{"formula": "C22H28I4N4O2PtS2", "sg": "#2", "xc": "r²SCAN+rVV10", "formation energy [eV per atom]": -0.17}
{"formula": "Zr5Zn", "sg": "C2/m", "xc": "r²SCAN", "formation energy [eV per atom]": -0.04}
{"formula": "Ga2La5Si", "sg": "#140", "xc": "r²SCAN", "formation energy [eV per atom]": -0.58}
{"formula": "Al3Co2", "sg": "#139", "xc": "r²SCAN", "formation energy [eV per atom]": -0.46}
{"formula": "KBiI3O10H", "sg": "#2", "xc": "r²SCAN", "formation energy [eV per atom]": -0.76}
{"formula": "lead metavanadate", "sg": "#62", "xc": "r²SCAN", "formation energy [eV per atom]": -2.29, "measured": "formation enthalpy -1842 kJ/mol (room-temperature solution calorimetry)"}
{"formula": "TiCrY2O6", "sg": "#14", "xc": "r²SCAN+U", "formation energy [eV per atom]": -3.41}
{"formula": "Hf2ScP3", "sg": "#62", "xc": "r²SCAN", "formation energy [eV per atom]": -1.51}
{"formula": "V2TiAs3", "sg": "#26", "xc": "r²SCAN", "formation energy [eV per atom]": -0.70}
{"formula": "Na4CaFe4(PO4)6", "sg": "C2", "xc": "r²SCAN+U", "formation energy [eV per atom]": -2.43}
{"formula": "La3AuGa3Ge2", "sg": "P-62m", "xc": "r²SCAN", "formation energy [eV per atom]": -0.75}
{"formula": "Cs2RbCoF6", "sg": "Immm", "xc": "r²SCAN+U", "formation energy [eV per atom]": -2.75}
{"formula": "PaBa2K3S6", "sg": "#12", "xc": "r²SCAN+rVV10", "formation energy [eV per atom]": -2.00}
{"formula": "Au3P11", "sg": "#8", "xc": "r²SCAN", "formation energy [eV per atom]": -0.07}
{"formula": "In2ZnBa3", "sg": "#65", "xc": "r²SCAN", "formation energy [eV per atom]": -0.40}
{"formula": "Pu3NiTl2O12", "sg": "#12", "xc": "r²SCAN", "formation energy [eV per atom]": -2.03}
{"formula": "MnHgTe2", "sg": "#160", "xc": "r²SCAN+rVV10", "formation energy [eV per atom]": -0.26}
{"formula": "PtBaSi3", "sg": "#107", "xc": "r²SCAN", "formation energy [eV per atom]": -0.64}
{"formula": "CrMnCuO4", "sg": "#74", "xc": "r²SCAN+U", "formation energy [eV per atom]": -1.81}
{"formula": "C9H14O5", "sg": "#4", "xc": "r²SCAN+rVV10", "formation energy [eV per atom]": -0.43}
{"formula": "Co3Zr3Ge3H2", "sg": "#189", "xc": "r²SCAN", "formation energy [eV per atom]": -0.57}
{"formula": "Ga3Zn4PtLa2", "sg": "#115", "xc": "r²SCAN", "formation energy [eV per atom]": -0.62}
{"formula": "Cs3Ge2Br9", "sg": "#156", "xc": "r²SCAN+rVV10", "formation energy [eV per atom]": -1.29}
{"formula": "Sc4AsSe3", "sg": "#139", "xc": "r²SCAN", "formation energy [eV per atom]": -1.79}
{"formula": "W2UAg2O10", "sg": "#62", "xc": "r²SCAN", "formation energy [eV per atom]": -2.16}
{"formula": "Ga4CuPdY2", "sg": "#38", "xc": "r²SCAN", "formation energy [eV per atom]": -0.71}
{"formula": "Cu2LaBaSi2", "sg": "#164", "xc": "r²SCAN", "formation energy [eV per atom]": -0.50}
{"formula": "InLa2Rb3O6", "sg": "#12", "xc": "r²SCAN", "formation energy [eV per atom]": -2.41}
{"formula": "SnCs2I5Br", "sg": "#107", "xc": "r²SCAN+rVV10", "formation energy [eV per atom]": -1.14}
{"formula": "NbO(AsO4)", "sg": "Pna21", "xc": "r²SCAN", "formation energy [eV per atom]": -2.10}
{"formula": "Li2Ni3GaO8", "sg": "C2/m", "xc": "r²SCAN+U", "formation energy [eV per atom]": -1.44}
{"formula": "RhCr2Te6", "sg": "#162", "xc": "r²SCAN+rVV10", "formation energy [eV per atom]": -0.37}